Simulation summary

RuCoPtSi6 (space group Imm2) by DFT (PBE) → unit-cell parameter a 3.877 Å, crystal density 6.572 g/cm³, average distance from each atom to its closest neighbor 2.360 Å
alpha-cristobalite silica by r2SCAN meta-GGA → calculated minimum direct band gap 6.331 eV [measured: SiO2 (P42/mnm): optical gap 8.75 eV (single crystal, 290 K, optical absorption threshold)]
ordered Hg0.25Zn0.75S (space group P3m1) by DFT-LDA → hole effective mass (harmonic mean over directions) 0.364 m_0
VSnTe4 (space group P2/m) by rVV10 → unit-cell parameter a 6.233 Å, lattice parameter b 3.871 Å, lattice parameter c 7.531 Å, crystal density 6.242 g/cm³, average distance from each atom to its closest neighbor 2.789 Å, cell angle beta (conventional cell) 95.31 deg
wurtzite beryllium telluride (space group P63mc), -1.5% isotropic strain within the (0001) plane by DFT (PBE) → atomic volume 22 Å³/atom
ordered Ga0.4Al0.6As0.8Sb0.2 (space group R3m) by PET-OMat-S (machine-learned potential) → elastic modulus C44 31.86 GPa
ordered Hf0.25Ti0.75O2 (space group C222), -3% biaxial strain parallel to (001), zero out-of-plane strain by HSE06 hybrid DFT → calculated minimum direct band gap 3.785 eV
In2SbBi (space group P4mm), pressurized to 6 GPa by vdW-DF2 → lowest zone-center optical phonon frequency (negative if imaginary) 33.31 cm⁻¹
TiAgSi2 (space group P4/nmm) by PET-OMAD-S (machine-learned potential) (remark: without LO-TO splitting) → top zone-centre optical mode 320 cm⁻¹
Fe2BSb (space group P21), +0.75% isotropic strain within the (001) plane by MACE-MPA-0 (machine-learned potential) → atomic volume 14 Å³/atom
Cd3S2Se (space group Imm2) by Stillinger-Weber (force field) → atomic volume 26 Å³/atom
strontium gallium tantalum nitride Sr2GaTaN4 (space group P4mm) by DFT (PBEsol) → atomic volume 15 Å³/atom
SnSiSe4 (space group C2) by DFT-LDA (remark: without LO-TO splitting) → top zone-centre optical mode 442 cm⁻¹
MgAl2 (space group Cmcm) by EAM (force field) → atomic volume 19 Å³/atom
Y-Ga compound YGa2 (space group P6/mmm) by LDA+SOC → density of states within about 0.2 eV of the Fermi energy 0.415 states/eV per atom, mean Fermi speed 6.325 10⁵ m/s
ordered PbHf0.5Ti0.5O3 (space group Fm-3m), +2.25% isotropic strain within the (001) plane by DFT (PBEsol) → atomic volume 13 Å³/atom
hexagonal GST-147 (space group P-3m1), +2.4% biaxial strain parallel to (0001), zero out-of-plane strain by r2SCAN+rVV10 → strain energy 10.84 meV per atom, average in-plane normal stress (+ tensile, − compressive) 2.184 GPa
SnSiO4 (space group P21) by revPBE (remark: doubtful: it includes the strain energy of another functional's geometry) → enthalpy of formation -1.9 eV atom⁻¹
SnSTe (space group F-43m) by DFT (PBEsol) → K_0 35 GPa
perovskite gadolinium scandate, uniaxial [100] strain of -3% by DFT (PBE) → maximum distance from Sc to its first-shell neighbors 2.159 Å, ⟨ε_⊥⟩ 1.017 %
Sr2Hf2SiCl5 (space group Immm), -0.5% biaxial strain in the (010) plane by DFT (PBEsol) → maximum distance from Si to its first-shell neighbors 2.533 Å, strain along the (010) plane normal 0.350 %
zinc-blende GaAs (space group F-43m) by HSE06 hybrid DFT → calculated minimum direct band gap 1.410 eV [measured: band gap 1.4 eV (300 K)]
TiSe2 (titanium diselenide) (space group P-3m1), in the HfSe2 lattice by rev-vdW-DF2 (remark: doubtful) → density of states within about 0.2 eV of the Fermi energy 0.263 states/eV per atom
Ta-Co compound TaCo2 (space group Fd-3m), +1% biaxial strain parallel to (111), zero out-of-plane strain by DFT (PBEsol) → density of states within about 0.2 eV of the Fermi energy 1.371 states/eV per atom, spin polarisation in the vicinity of the Fermi level -21.81 %, highest spin magnetic moment among all atomic sites 0.414 μ_B, strain energy 3.838 meV per atom
GeHfO4 (space group P-421m) by DFT (PBEsol) (remark: without LO-TO splitting) → top zone-centre optical mode 812 cm⁻¹
rhenium molybdenum oxide Re3MoO12 (space group P4/mmm) by DFT (PBE) → atomic volume 13 Å³/atom
ordered Cs0.5Li0.5Se (space group P63/mmc) by DFT (PBEsol) → atomic volume 31 Å³/atom
scandium aluminum gallium nitride ScAlGaN3 (space group Cm) by DFT (PBEsol) → mean bond length between the Al site and its 4 nearest neighbours 1.931 Å
AuCo4GaS8 (space group F-43m) by B3LYP → calculated minimum direct band gap 1.968 eV
PbFBr (space group P4/nmm) by HSE06@PBE → calculated bandgap 3.0 eV
ordered Sc0.25In0.75N (space group Pm-3m) by MACE-MPA-0+D3(BJ) (machine-learned potential) (remark: without LO-TO splitting) → top zone-centre optical mode 449 cm⁻¹
ordered W0.75Mo0.25Se2 (space group P-6m2), -3% biaxial strain parallel to (0001), zero out-of-plane strain by PBE+D3(BJ) (remark: doubtful) → hole effective mass (harmonic mean over directions) 0.574 m_0